[PET-OMat-S (machine-learned potential)] Ga3BN3P in Cm, at 9 GPa: mean atomic volume = 11.4 Å³ per atom
[r2SCAN+rVV10] CrAs2Se6 in R3, biaxially strained by +2.4% in the (0001) plane, cell otherwise fixed: mean density of states in a window of roughly ±0.2 eV centred on EF = 0.545 states/eV per atom, spin polarization ratio near the Fermi energy = 81.75 %, maximum local spin moment = 2.912 μB, total energy per atom referenced to zero strain = 5.811 meV per atom, average of the two in-plane principal stresses (tension taken as positive) = 1.536 GPa
[hybrid DFT (HSE06)] InNbO4 in P2/c: theoretical E_gap = 4.87 eV
[DFT (r2SCAN)] KMg4PAs2 in P4/mmm, at 3 GPa: mean atomic volume = 22.7 Å³ per atom
[PBEsol+DMFT] Nb4P5 in I4/m: maximum long-time d-shell magnetic moment in the paramagnetic phase = 0.083 μB, maximum instantaneous local moment of a d shell = 1.721 μB, m*/m_band = 1.093
[PBEsol+D3(BJ)] CdMg4S2Se3 in I-4m2 (remark: without LO-TO splitting): highest-frequency Γ mode without LO–TO splitting = 381 cm⁻¹
[sX-LDA] C23H11F5O2S2 in P-1, at 0.5 GPa: theoretical E_gap = 1.78 eV
[MACE-MPA-0 (machine-learned potential)] LaCr2Si2 in I4/mmm, +0.8% axial strain in the [110] direction: mean atomic volume = 18.1 Å³ per atom
[r2SCAN-L] Y2CS in R-3m: mean atomic volume = 18.8 Å³ per atom
[Stillinger-Weber (force field)] Cd4ZnSe3STe in C2, 50% unlike-species pairs, C2 ordering: Voigt–Reuss–Hill shear modulus = 28.35 GPa, E_VRH = 72.60 GPa, max. Γ phonon freq. (computed cell) = 396.6 cm⁻¹, configurational energy relative to the ordered Imm2 structure containing 40% unlike pairs = 1.119 meV per atom, Poisson's ratio νH in the Hill approximation = 0.281, longitudinal sound speed in the polycrystalline material = 4.081 km/s
[hybrid DFT (HSE06)] PtSn4 in P3121: theoretical E_gap = 0.00 eV [experiment: PtSn4 (orthorhombic PtSn4 type, Ccce): band gap 0 eV (metallic, no gap)]
[hybrid DFT (HSE06)] In4NSb3 in R3m, at 1.5 GPa: mean atomic volume = 29.0 Å³ per atom
[rev-vdW-DF2] SnGeS3 in P-31m: mean density of states in a window of roughly ±0.2 eV centred on EF = 0.462 states/eV per atom, Voigt–Reuss–Hill shear modulus = 14.74 GPa, E_VRH = 38.17 GPa, stiffness matrix element C11 = 78.24 GPa, stiffness matrix element C12 = 30.66 GPa, stiffness matrix element C13 = 12.81 GPa
[PET-OMAD-S (machine-learned potential)] W3MoN4 in Pmm2: mean atomic volume = 10.0 Å³ per atom
[PBE0] OsCl4 in Cmmm: theoretical E_gap = 2.80 eV
[DFT (r2SCAN)] Mg2TaSe3 in P-3m1: ΔHf = -0.86 eV atom⁻¹
[DFT (PBEsol)] Y2ScBiS6 in C2/m (remark: doubtful): mh* (harmonic average over directions) = 1.552 mₑ
[HISS] CuIn2PSe2 in I-4m2: theoretical E_gap = 1.20 eV
[r2SCAN+D3(BJ)] C6H8N2O2 in P21/c: length of lattice vector b = 8.889 angstrom, unit-cell edge length c = 8.803 angstrom, mass density = 1.533 g/cm³, mean nearest-neighbour distance = 1.163 angstrom, cell angle beta (conventional cell) = 101.8 degrees, distance from nitrogen to the furthest atom in its first coordination sphere = 1.371 angstrom [experiment: a = 3.997, b = 8.918, c = 8.925 Å (single crystal, 173 K, single-crystal X-ray diffraction, on the paper's own axes)]
[DFT (r2SCAN)] V2Pt2S6TeSe in Cm: magnetic moment = 0.19 Bohr magnetons per atom
[DFT (PBEsol)] Ti4MnPd3 in P4/mmm: mean atomic volume = 14.5 Å³ per atom
[rev-vdW-DF2] CoAlCl6 in C2/m: energy relative to the C2 ordering = -0.314 meV per atom
[vdW-DF-cx] ScZnBi in I4/mmm, at the lattice parameters of TiZnBi: mean density of states in a window of roughly ±0.2 eV centred on EF = 0.697 states/eV per atom
[DFT (r2SCAN)] Ru7Ni in Fm-3m (remark: doubtful): mean density of states in a window of roughly ±0.2 eV centred on EF = 0.955 states/eV per atom
[rVV10] C16H28CuN2O2 in C2/c, -0.75% isotropic strain within the (100) plane: theoretical E_gap = 0.72 eV
[PBEsol+DMFT] CoCu7 in P-6m2: maximum long-time d-shell magnetic moment in the paramagnetic phase = 1.134 μB, maximum instantaneous local moment of a d shell = 1.652 μB, m*/m_band = 2.325
[hybrid DFT (HSE06)] Y3Pt3Sn in Cmcm: theoretical E_gap = 0.00 eV
[PET-OMAD-S (machine-learned potential)] GaAl5P5As in P3m1: mean atomic volume = 20.8 Å³ per atom
[r2SCAN+D3(BJ)] VMo3S7Se in P3m1, at the lattice parameters of TaMo3S7Se: magnetic moment = 0.08 Bohr magnetons per atom
[DFT (r2SCAN)] Ca2Al3GaSe8 in Pm (remark: doubtful): average electron effective mass = 0.63 mₑ
[PET-OMat-S (machine-learned potential)] TiMnIrRu in P-43m: Voigt–Reuss–Hill shear modulus = 88.94 GPa, E_VRH = 233.6 GPa, max. Γ phonon freq. (computed cell) = 322.2 cm⁻¹, energy relative to the F-43m ordering = 13.95 meV per atom, Poisson's ratio νH in the Hill approximation = 0.313, longitudinal sound speed in the polycrystalline material = 5.351 km/s
[DFT (r2SCAN)] Ti2AuAg in Pmma, at the lattice parameters of Zr2AuAg: mean nearest-neighbour distance = 2.869 angstrom, average distance from the Ti site to its 14 nearest neighbors = 3.154 angstrom